Simulation summary

We ran r2SCAN on In2PtLi (Fm-3m, No. 225) and found that its lowest ω_opt(Γ) (< 0 if imaginary) is 110.2 cm⁻¹.
We ran vdW-DF-cx on ordered In0.5Ga0.5Bi (R-3m, No. 166) and found that its lowest ω_opt(Γ) (< 0 if imaginary) is 48.81 cm⁻¹.
When Al5CuTi2IrCo (Pm, No. 6) is calculated with SevenNet-0 (machine-learned potential), the lowest ω_opt(Γ) (< 0 if imaginary) is 54.41 cm⁻¹.
We ran SevenNet-l3i5 (machine-learned potential) on Mo2WTaAs4 (P-6m2, No. 187) and found that its lowest ω_opt(Γ) (< 0 if imaginary) is -129.4 cm⁻¹.
We ran PET-OMAD-S (machine-learned potential) on L10 CuNi (P4/mmm, No. 123) (biaxially strained by +4.5% in the (100) plane) and found that its lowest ω_opt(Γ) (< 0 if imaginary) is 162.6 cm⁻¹.
When PdMo3 (Pm-3m, No. 221) (constrained to the Mo3Ni lattice) is calculated with PBEsol, the lowest ω_opt(Γ) (< 0 if imaginary) is 193.5 cm⁻¹.
When Ba2Hf2As3Br3 (P-6m2) is calculated with PET-OMat-S (machine-learned potential), the lowest ω_opt(Γ) (< 0 if imaginary) is -31.95 cm⁻¹.
When Ga2TeSe (P-6m2) is calculated with PBEsol+D3(BJ), the lowest ω_opt(Γ) (< 0 if imaginary) is 23.74 cm⁻¹.
We ran PBE on omega-phase titanium (uniaxial strain ∥ [11-20]: -0.5%) and found that its lowest ω_opt(Γ) (< 0 if imaginary) is 135.6 cm⁻¹.
We ran PBE on NdS (neodymium monosulfide) (Fm-3m, No. 225) (uniaxially strained by +2.4% along [001], zero transverse strain) and found that its lowest ω_opt(Γ) (< 0 if imaginary) is 211.2 cm⁻¹.
We ran CHGNet 0.3.0 (machine-learned potential) on TaSbO5 (I4mm, No. 107) and found that its lowest ω_opt(Γ) (< 0 if imaginary) is 79.24 cm⁻¹.
When Al2S3 (aluminum sulfide) (R-3, No. 148) (constrained to the Cr2S3 lattice) is calculated with r2SCAN, the lowest ω_opt(Γ) (< 0 if imaginary) is 174.6 cm⁻¹.
When SiC (P63mc) is measured, the electronic permittivity is 6.7 (6H, 300 K), the refractive index is 2.77 (6H) and the size of the birefringence is 0.043 (6-layer polytype, at 589 nm, Thibault's sodium-light value). We ran PBE on 6H-SiC (P63mc) (started as P63mc) and found that its lowest ω_opt(Γ) (< 0 if imaginary) is 140.9 cm⁻¹, its mean high-frequency relative permittivity is 7.113, its direction-averaged n(0) is 2.667 and its birefringence (ne − no) is 0.045.
We ran PBEsol on ordered Ba0.5Sr0.5O2 (I422, No. 97) and found that its lowest ω_opt(Γ) (< 0 if imaginary) is 93.62 cm⁻¹.
As measured, unstrained MgS (Fm-3m) has a refractive index of 2.271 (at 589 nm, 298 K). As measured, unstrained MgS (rock-salt, Fm-3m) has an electronic permittivity of 5.11. When MgS (magnesium sulfide) (P63mc, No. 186) (biaxially strained by -1% in the (0001) plane) is calculated with PBEsol, the lowest ω_opt(Γ) (< 0 if imaginary) is 32.60 cm⁻¹, the mean high-frequency relative permittivity is 4.148, the direction-averaged n(0) is 2.037 and the birefringence (ne − no) is 0.010.
When L12 Pd3Au (Pm-3m) is calculated with LDA, the lowest ω_opt(Γ) (< 0 if imaginary) is 132.2 cm⁻¹.